First-principles data

Compound  Space group  System  measured  Functional  Remark  Result
Al3 Co4 Ti1  I4/mmm  at 9 GPa  -  r²SCAN  -  N(E) within ~0.2 eV of EF 0.461 states/eV per atom; spin polarisation near the Fermi level 72.59 %; largest local magnetic moment (spin contribution) 0.479 Bohr magnetons
tetragonal MoO₂  -  -  a = 4.847, c = 2.814 Å (diffraction); MoO2 (P21/c): density = 6.534 g/cm³  r²SCAN  -  lattice parameter along the a axis 4.635 Å; c-axis lattice parameter 3.188 Å; ρ 6.204 g cm⁻³; mean distance to the closest neighbouring atom 1.998 Å; d_min(Mo–first shell) 1.998 Å; longest Mo bond length in the first coordination shell 2.044 Å
Nb3 Ni2  P6₃/mmc  +3.38% shear strain between [11-20] and [0001]  -  r²SCAN+rVV10  -  N(E) within ~0.2 eV of EF 1.108 states/eV per atom; energy relative to the unstrained structure 4.428 meV/atom; shearing stress 2.522 GPa
Ni4AuSn  C2/m  on the lattice of Ni4CuSn  -  PBEsol  doubtful: the average over energy may be far from the value at the Fermi level itself, and can even change the other way  N(E) within ~0.2 eV of EF 0.804 states/eV per atom
hcp Ta  P6₃/mmc  -  -  revTPSS  doubtful  mean Fermi velocity ⟨vF⟩ 4.662 10⁵ m/s
Fe7 Mn1  Fm3̄m  -  -  HSE12s  -  net magnetic moment μ 3.31 μB per atom
C1 F1 N1  Imm2  at 1 GPa  -  r²SCAN+D3(BJ)  doubtful  orientationally averaged effective hole mass (harmonic average) 3.080 m_e
Al1 Ga2 In5 N8  P3m1  -  -  PET-OMAD-S+D3(BJ) (machine-learned potential)  -  average volume per atom 13.6 Å^3/atom
Cu6 F8 Sr1  R3̄  +2.25% biaxial strain in the (0001) plane, other dimensions held  -  r²SCAN  -  effective mass of electrons 1.05 m_e
HgPbS  P3m1  -  -  rev-vdW-DF2  -  median optical excitation energy 2.713 eV
Ba2 Fe1 O6 Pt1  Fm3̄m  -0.8% biaxial strain in the (110) plane  -  r²SCAN  -  calculated bandgap 0.00 eV
Fe3 Mn13  Amm2  -  -  PBEsol  doubtful  net magnetic moment μ 0.07 μB per atom
wurtzite CdSe  P63mc  +4.5% shear strain between [0001] and [11-20]  unstrained CdSe (P63mc): electron mass = 0.13 m_e (at Γ)  LAK  -  effective mass of electrons 0.11 m_e
CaFe2BiO6  R3  no spin  -  MS-B86bl  -  N(E) within ~0.2 eV of EF 1.265 states/eV per atom
InGa4P2As3  Imm2  -2% uniaxial strain along [010]  -  r²SCAN  -  average volume per atom 22.5 Å^3/atom
H6 Rh1 Y1  R3̄m  -3% uniaxial strain along [0001], other dimensions held  -  HSE06  -  calculated direct gap Eg,dir 3.055 eV; energy relative to the unstrained structure 3.509 meV/atom; uniaxial stress (tension positive) -4.262 GPa
Au2 Cr1 Pd9  I4/mmm  I4/mmm order with 67% unlike pairs  -  MACE-MPA-0 (machine-learned potential)  -  bulk modulus B0 144 GPa
Fe7Al  I4/mmm  +1.2% biaxial strain in the (001) plane  -  MEAM (force field)  -  energy relative to the unstrained structure 2.255 meV/atom; mean in-plane stress (negative in compression) 2.554 GPa
Ga2 Mg1 Pt4 Zr1  Amm2  -  -  r²SCAN+rVV10  -  N(E) within ~0.2 eV of EF 0.328 states/eV per atom
MgLa2Te4  R-3m  -  -  r²SCAN+D3(BJ)  -  formation energy per atom -1.50 eV/atom
Mo3 Ru2  R3̄m  -  -  LDA  -  N(E) within ~0.2 eV of EF 0.847 states/eV per atom
Ca1 O6 Pb2 Ru1  R3  R3 order with 71% unlike pairs  -  r²SCAN  -  calculated bandgap 0.00 eV
Al3 In4 Sb7  R3m  +1.5% biaxial strain in the (0001) plane  -  r²SCAN  -  energy relative to the unstrained structure 4.642 meV/atom; mean in-plane stress (negative in compression) 1.484 GPa
As1 Bi1 Hf2  R3̄m  -  -  AM05  -  formation energy per atom -0.54 eV/atom